According to DFT (r2SCAN), double perovskite Ba2NiMoO6 (Fm-3m) has a largest atomic moment of 1.66 μB, a magnetisation of 0.00 T and a lead of parallel spins over the best other order of -27 meV per magnetic atom. Measurements on it find an ordered moment of 2.04 μB (for Ni, by neutron diffraction, on a powder).
At the r2SCAN+rVV10 level, BaSr4In2Bi (I4/mcm) shows a largest atomic moment of 0.04 μB, a magnetisation of 0.03 T, a size of the spin polarisation at Fermi level of 37 % and a lead of parallel spins over the best other order of 16 meV per magnetic atom.
According to DFT (r2SCAN), Cu4Mn7O16 (C2/m) has a largest atomic moment of 2.89 μB, a magnetisation of 0.89 T and a lead of parallel spins over the best other order of 10 meV per magnetic atom.
According to r2SCAN+U+rVV10, FeMoCl6 (R-3) has a largest atomic moment of 4.01 μB, a magnetisation of 0.13 T and a lead of parallel spins over the best other order of -123.4 meV per magnetic atom.
According to r2SCAN+U, LiMnF4 (P-1) (remark: the magnetic order is undecided) has a largest atomic moment of 3.27 μB, a magnetisation of 0.48 T and a lead of parallel spins over the best other order of 0.0 meV per magnetic atom.
At the r2SCAN+U level, NiO(OH) (No. 11) shows a largest atomic moment of 1.65 μB, a magnetisation of 0.34 T and a lead of parallel spins over the best other order of 4 meV per magnetic atom.
According to DFT (r2SCAN), Li5Mn2BiP2 (I4/mmm) has a largest atomic moment of 3.92 μB, a magnetisation of 0.00 T, a size of the spin polarisation at Fermi level of 0.0 % and a lead of parallel spins over the best other order of -421 meV per magnetic atom.
At the DFT (r2SCAN) level, La2Cu2O5 (No. 15) shows a largest atomic moment of 0.52 μB and a magnetisation of 0.00 T.